Calculated properties

formula, space group, case, method, remark, result, measured
orthorhombic Fe3Pt2PdNi6, Pmm2, -, LDA, -, density of states N(E) averaged over approximately E_F ± 0.4 eV 1.075 states/eV per atom; spin polarisation of the electronic states near the Fermi level -54.66 %; largest on-site spin moment 2.864 Bohr magnetons, -
MnCu5, Cmmm, -, PBEsol, -, density ρ 8.797 g/cm^3; ⟨d_NN⟩ 2.537 Å; a-axis length 3.623 Å; length of lattice vector b 10.79 Å; lattice constant c 3.598 Å; mean distance between the copper site and the 12 closest atoms 2.549 Å, -
hexagonal Ti4AlN3, P6_3/mmc, +3% biaxial strain in the (10-10) plane, HSE12s, -, "strain energy 27.14 meV/atom; average in-plane normal stress (+ tensile, − compressive) 12.80 GPa", -
Ni2Ge3Si, Aem2, at 3 GPa, r²SCAN, -, longest Ge–neighbour distance in the first coordination sphere 3.105 Å; ΔV/V -2.177 %, -
monoclinic MgZnSn2P4O16, C2/m, -, r²SCAN, -, hole effective mass m_h* harmonically averaged over directions 1.973 m_e, -
hcp Al, P63/mmc, +0.8% uniaxial strain along [0001], r²SCAN, "doubtful: the k-mesh, or the interpolation on it, may be too coarse", volume per atom 16.1 Å³ per atom, unstrained Al (Fm-3m): volume 16.60 Å³/atom (diffraction)
C6H8B2O4, P-1, "+2.4% biaxial strain in the (010) plane, other dimensions held", G0W0+BSE, -, E_B of the lowest-lying direct exciton 1.607 eV; lowest optically allowed excitonic transition energy 4.421 eV; real part of the complex refractive index at 589 nm with excitonic effects 1.711, -
rhombohedral As4Te3, R-3m, on the lattice of As4Se3, HSE06+D3(BJ), -, calculated E_gap 0.00 eV, -